Simulation summary

formula & space group & case & measured & functional & remark & result \\
\hline
hexagonal gallium monotelluride & - & uniaxially strained by -2.4% along [11̄00] & GaTe (P63/mmc): smallest direct gap = 1.45 eV (film, optical transmission) & HSE06+D3 & - & calculated direct band gap 1.715 eV; strain energy 4.199 meV per atom; uniaxial stress σ (positive in tension) -1.798 GPa \\
triclinic CoSnCl₅F & P1 & external pressure of 1 GPa & - & PBEsol+U & - & magnetization M 0.38 μ_B/atom \\
LiAlO2 & Pna21 & - & - & DD-r2SCANH & - & calculated direct band gap 9.437 eV \\
Cu2In & Fd-3m & - & - & PET-OMat-S (machine-learned potential) & - & cell volume per atom 15.1 Å³ per atom \\
cubic HfNiCuIn & F4̄3m & biaxial ε∥ = -2%, (001) plane & - & MS0 & - & cell volume per atom 15.0 Å³ per atom \\
In2STe2 & Imm2 & - & - & DFT-r2SCAN & - & cell volume per atom 34.0 Å³ per atom \\
orthorhombic NbW₂ & Cmme & - & - & DFT-HSE06 & - & density of states N(E) averaged over approximately EF ± 0.2 eV 0.399 states/eV per atom \\
NiRh3Al6 & Amm2 & - & - & MACE-MPA-0 (machine-learned potential) & - & cell volume per atom 13.6 Å³ per atom \\
monoclinic Cd₃In₃P₃SeS₂ & Cm & - & - & SG4 & - & cell volume per atom 25.6 Å³ per atom \\
CdHg2TeSSe & P21 & - & - & Stillinger-Weber (force field) & - & lowest zone-centre optic mode frequency (negative when imaginary) 48.83 cm-1 \\
cubic spinel trigermanium tetranitride & - & uniaxial [111] strain of +3%, laterally clamped & - & DFT-PBEsol & - & calculated direct band gap 1.665 eV \\
tetragonal SrCo₂Ga₂ & I4/mmm & - & - & DFT-r2SCAN & without LO-TO splitting & highest phonon wavenumber at q = 0 (without LO–TO splitting) 290 cm-1 \\